Calculations on chalcopyrite CuInS2 (I-42d) with HSE06+D3 yield a calculated least direct gap of 1.39 eV, a calculated band gap with spin-orbit coupling of 1.38 eV, a density of 4.88 g/cm³ and an energy above competing phases of -48 meV/atom. Experimentally, it has a band gap of 1.5 eV (optical absorption and thermoreflectance), a band gap of 1.55 eV (chalcopyrite, direct) and a density of 4.78 g/cm³ (roquesite, calculated from cell, X-ray cell). Calculations on AlCuP2Se6 (#149) with HSE06 hybrid DFT yield a calculated least direct gap of 1.89 eV. Calculations on BiO4Sc (#13) with HSE06+D3 yield a calculated least direct gap of 2.97 eV, a calculated band gap with spin-orbit coupling of 2.97 eV, a density of 7.21 g/cm³ and an energy above competing phases of 39 meV/atom. Calculations on CaIr2O6 (P-31m) with HSE06 hybrid DFT yield a calculated least direct gap of 1.49 eV. Calculations on AsGePZn (#9) with HSE06 hybrid DFT yield a calculated least direct gap of 1.75 eV and a calculated band gap with spin-orbit coupling of 1.59 eV. Calculations on AsSbTe3 (#160) with rev-vdW-DF2 yield a calculated least direct gap of 0.14 eV. With HSE06 hybrid DFT, we obtain for delafossite CuGaO2 a calculated least direct gap of 3.79 eV and a calculated band gap with spin-orbit coupling of 2.42 eV. Measurements on it find a band gap of 2.55 eV (powder, optical absorption). Measurements on CuGaO2 (Pna21) find a band gap of 1.47 eV (powder, diffuse reflectance absorption edge). Calculations on ordered In0.5Al0.5As (#160) with HSE06+D3 yield a calculated least direct gap of 1.58 eV, a density of 4.92 g/cm³ and an energy above competing phases of 26 meV/atom. Calculations on O6PbSb2 (#162) with HSE06 hybrid DFT yield a calculated least direct gap of 3.75 eV. With HSE06 hybrid DFT, we obtain for OTeZr (#129) a calculated least direct gap of 1.57 eV. With HSE06 hybrid DFT, we obtain for S3Ti (#11) a calculated least direct gap of 1.12 eV. Experiment gives S3Ti (P21/m) a band gap of 1.0 eV. With r²SCANh, we obtain for MgNa4Se6Si2 (#5) a calculated least direct gap of 3.93 eV, a calculated band gap with spin-orbit coupling of 3.83 eV, a density of 3.52 g/cm³ and an energy above competing phases of -15 meV/atom. As measured, it has a band gap of 2.85 eV (UV-vis-NIR diffuse reflectance), a band gap of 2.85 eV (monoclinic) and a density of 3.506 g/cm³ (monoclinic, from X-ray cell). With HSE06 hybrid DFT, we obtain for Ba2LaO6Sb (#148) a calculated least direct gap of 6.00 eV, a calculated band gap with spin-orbit coupling of 5.94 eV, a density of 6.54 g/cm³ and an energy above competing phases of -58 meV/atom. Calculations on Fe5O16P4 (#2) with HSE06 hybrid DFT yield a calculated least direct gap of 1.10 eV. Calculations on BaO6PdTe (#149) with r2SCAN meta-GGA yield a calculated least direct gap of 2.01 eV. Calculations on Cl4Cs2Mg (#139) with HSE06 hybrid DFT yield a calculated least direct gap of 6.39 eV. With r²SCANh, we obtain for half-Heusler HfNiSn a calculated least direct gap of 1.78 eV, a calculated band gap with spin-orbit coupling of 0.70 eV, a density of 10.60 g/cm³ and an energy above competing phases of -223 meV/atom. Experimentally, it has a band gap of 0.49 eV (roughly, above 200 K, from the activation of conduction, on a single crystal) and a density of 10.5 g/cm³ (AgAsMg type, powder, X-ray density). Calculations on orthorhombic CoO3Tb with HSE06 hybrid DFT (remark: 4f levels left out) yield a calculated least direct gap of 3.18 eV. With HSE06 hybrid DFT, we obtain for Ag2BeSiTe4 (#82) a calculated least direct gap of 1.90 eV, a calculated band gap with spin-orbit coupling of 1.58 eV, a density of 5.65 g/cm³ and an energy above competing phases of -9 meV/atom. Calculations on Cu2S4SnTl2 (#72) with HSE06 hybrid DFT yield a calculated least direct gap of 1.55 eV and a calculated band gap with spin-orbit coupling of 0.91 eV. Experiment gives it a band gap of 1.4 eV (powder). With HSE06 hybrid DFT, we obtain for In4SnSe8 (R3m) a calculated least direct gap of 0.58 eV. Calculations on BiGeTe3 (#162) with HSE06 hybrid DFT yield a calculated least direct gap of 1.19 eV, a calculated band gap with spin-orbit coupling of 0.50 eV, a density of 6.04 g/cm³ and an energy above competing phases of -30 meV/atom. Calculations on NaCl-type AsLa with r2SCAN meta-GGA yield a calculated least direct gap of 0.41 eV. With HSE06 hybrid DFT, we obtain for AsFeNTh (#129) a calculated least direct gap of 1.02 eV.